We ran GW (G0W0 from LDA) on zinc-blende GaAs in F-43m and found that its computed min. direct gap is 1.207 eV. In experiments on it, the band gap is 1.43 eV (bulk).
When orthorhombic Mn₆Pt₅Cu in Pmmm, no. 47 (-2.4% (010) biaxial strain) is calculated with DFT (PBE), the total magnetic moment per atom is 2.09 μB per atom.
We ran PET-OMat-S (machine-learned potential) on rhombohedral GaB₄N₅ in R3m, no. 160 and found that its V/N is 7.0 Å³/atom.
We ran PET-MAD-S 1.6 (machine-learned potential) on orthorhombic PdTe₂ (palladium ditelluride) in Pbca, no. 61 (pressurized to 1 GPa) and found that its V/N is 24.9 Å³/atom. Experimentally, PdTe2 (P-3m1) at ambient pressure has a volume of 23.90 Å³/atom (113 K, diffraction).
When trigonal In₄Te₂SeS in P3m1, no. 156 (-1% (0001) biaxial strain) is calculated with HSE06@PBE, the computed min. direct gap is 0.623 eV.
When cubic Nb₆InSi in Pm3̄, no. 200 is calculated with DFT (PBEsol), the near-Fermi-level density of states (DOS, window half-width ≈ 0.2 eV) is 1.278 states/eV per atom.
When cubic In₃GaN₄ in P4̄3m, no. 215 (+3.6% (110) biaxial strain) is calculated with DFT (PBEsol), the V/N is 15.1 Å³/atom.
When orthorhombic FeCoPtNi in Pmmm, no. 47 (under uniaxial strain of +2% in the [010] direction) is calculated with PET-OMat-S (machine-learned potential), the total energy per atom referenced to zero strain is 2.148 meV atom⁻¹ and the uniaxial stress (+ tensile, − compressive) is 2.841 GPa.
When tetragonal Cd₇Sn in P4/mmm, no. 123 ([001]–[100] shear strain: +4.5%) is calculated with LDA (VWN), the computed band-gap energy is 0.00 eV.
When rutile-type zirconia is calculated with DFT (PBEsol) (remark: doubtful: it includes the strain energy of another functional's geometry), the ΔE (vs. P21/c phase) is 75.31 meV atom⁻¹.
We ran DFT (PBE) on orthorhombic ZrVW in Imma, no. 74 (-0.5% (001) biaxial strain) and found that its unit-cell parameter a is 5.276 Å, its b-axis lattice constant is 5.298 Å, its c-axis length is 7.529 Å, its theoretical density is 10.29 g/cm^3, its mean distance to the closest neighbouring atom is 2.795 Å and its shortest bond length from V to its first coordination sphere is 2.649 Å.
When trigonal SnSiGe₂ in P3m1, no. 156 (-1% (0001) biaxial strain) is calculated with rSCAN, the near-Fermi-level density of states (DOS, window half-width ≈ 0.2 eV) is 0.058 states/eV per atom.
We ran GFN1-xTB (tight binding) on monoclinic SnSi₂Ge₃ in Cm, no. 8 (Cm ordering) and found that its G_VRH is 32.63 GPa, its VRH-averaged elastic modulus E is 85.01 GPa, its Γ-point frequency of the computational cell's topmost phonon branch is 350.3 cm-1 and its energy relative to the ordered Imm2 structure is 10.13 meV atom⁻¹.
When orthorhombic W₂MoN₃ in Imm2, no. 44 is calculated with r2SCAN meta-GGA, the V/N is 10.2 Å³/atom.
We ran r2SCAN meta-GGA on monoclinic TiSi₂O₆ in C2, no. 5 (+1% (100) biaxial strain) (remark: doubtful) and found that its average electron effective mass is 5.99 m0.
We ran r2SCAN meta-GGA on cubic Ca₆SiGeN₂ in Fm3̄m, no. 225 and found that its Poisson's ratio (Voigt–Reuss–Hill average) is 0.224, its longitudinal wave speed cL in a polycrystal is 6.476 km s⁻¹, its polycrystalline transverse sound velocity is 3.863 km s⁻¹ and its ΘD (elastic) is 454.7 K.
When orthorhombic Fe₄Co₅Pd in Cmmm, no. 65 is calculated with SevenNet-0 (machine-learned potential) (remark: doubtful: it relaxed to a cell whose proportions differ from the given one's by over 8%), the minimum optical phonon frequency ω_min at the Γ point (imaginary modes negative) is -72.00 cm-1.
When B2 NbRu is calculated with MACE-MPA-0 (machine-learned potential) (remark: doubtful: the cell is unstable against strain in DFT), the single-crystal elastic constant C11 is 137.2 GPa, the single-crystal elastic constant C12 is 216.6 GPa and the single-crystal elastic constant C44 is 34.82 GPa.
When orthorhombic TaNb₃Sb₄ in Pmm2, no. 25 is calculated with DFT (PBE), the G_VRH is 58.94 GPa, the VRH-averaged elastic modulus E is 153.3 GPa, the Poisson's ratio (Voigt–Reuss–Hill average) is 0.301, the longitudinal wave speed cL in a polycrystal is 4.748 km s⁻¹, the polycrystalline transverse sound velocity is 2.535 km s⁻¹ and the ΘD (elastic) is 303.5 K.
When orthorhombic Y₃ScO₆ in Cmc2₁, no. 36 is calculated with r2SCAN meta-GGA, the E_form is -3.86 eV per atom.
When tetragonal TiRu₂Al in P4/mmm, no. 123 (under uniaxial strain of +1% in the [001] direction) is calculated with SevenNet-0 (machine-learned potential) (remark: without LO-TO splitting), the highest-frequency Γ mode without LO–TO splitting is 331 cm-1.
When cubic Ge₃N₄ (germanium nitride) in I4̄3d, no. 220 (under uniaxial strain of +1.2% in the [110] direction) is calculated with HSE06@PBE, the computed band-gap energy is 3.21 eV.
When orthorhombic W₂MoO₉ in Cmmm, no. 65 is calculated with PET-OMAD-S (machine-learned potential) (remark: without LO-TO splitting), the highest-frequency Γ mode without LO–TO splitting is 947 cm-1.
When Sn2Ge3Pb3 in P3m1 is calculated with r2SCAN meta-GGA, the computed band-gap energy is 0.00 eV.
We ran MACE-MPA-0 (machine-learned potential) on HfTaNb5N7 in Cm and found that its bulk modulus B0 is 298 GPa.
When tetragonal RuRhAl₂ in P4/mmm, no. 123 (under uniaxial strain of -1% in the [110] direction) is calculated with TPSS, the computed band-gap energy is 0.00 eV.
When titanium dioxide-B (under uniaxial strain of +1.2% in the [001] direction) is calculated with GFN1-xTB (tight binding), the V/N is 10.6 Å³/atom. In the lab, unstrained TiO2 (P42/mnm) shows a volume of 10.39 Å³/atom (diffraction).
When monoclinic InGaAl₂O₆ in Cm, no. 8 (under biaxial strain of +1.5% in the (010) plane, other dimensions fixed) is calculated with DFT-LDA, the average electron effective mass is 0.30 m0.
We ran DFT (PBEsol) on monoclinic GeSi₂O₆ in C2, no. 5 (-1.5% (001) biaxial strain) and found that its total energy per atom referenced to zero strain is 1.569 meV atom⁻¹ and its mean biaxial stress (tension positive) is -1.217 GPa.
When orthorhombic MgZnSn₄O₁₀ in Amm2, no. 38 is calculated with r2SCAN meta-GGA (remark: without LO-TO splitting), the highest-frequency Γ mode without LO–TO splitting is 753 cm-1.
We ran PBE+D3 on hexagonal GaN (gallium nitride) in P6₃/mmc, no. 194 and found that its energy relative to wurtzite is 588.5 meV atom⁻¹.
We ran r2SCAN meta-GGA on cubic barium zirconate and found that its V/N is 14.9 Å³/atom. Experiment gives it a volume of 14.73 Å³/atom (diffraction).